formula; symmetry; functional; remark; volume [Å^3/atom]; observed
NiPdPt10; Cm; r²SCAN; doubtful; 15.1; -
K2PRb; Fm-3m; GGA-PBEsol; -; 31.2; -
ZnO2; Fm-3m; GGA-PBEsol; -; 9.6; -
Hf2N3Sc2; C2/m; GGA-PBEsol; -; 13.0; -
A15 AuTa3; -; PET-OMAD-S (machine-learned potential); -; 17.3; volume 17.78 Å³/atom (diffraction)
Al2K2SSeTe2; C2; r²SCAN; -; 31.8; -
Fe; Fm-3m; PET-OMat-S (machine-learned potential); -; 10.3; volume 11.58 Å³/atom (diffraction)
BaSSeZn; P2/m; LDA; -; 31.0; -
In3NiRh2Y3; P-62m; GGA-PBEsol; -; 20.1; -
FH4K5; Immm; PET-MAD-S 1.6 (machine-learned potential); -; 21.4; -
Al4S4SeTe; Cm; SevenNet-l3i5+D3(BJ) (machine-learned potential); -; 21.7; -
IrRh3V12; Fm-3; r²SCAN; -; 13.4; -
Cl6Ta2Zn; C2/m; r²SCAN+D3(BJ); -; 20.3; -
Ni2PdPt; R-3m; r²SCAN; -; 13.2; -
BaLiSe3Y; P21/m; PET-OMAD-S (machine-learned potential); -; 26.9; -
Bi2CaO6Sr; R3; GGA-PBEsol; -; 15.3; -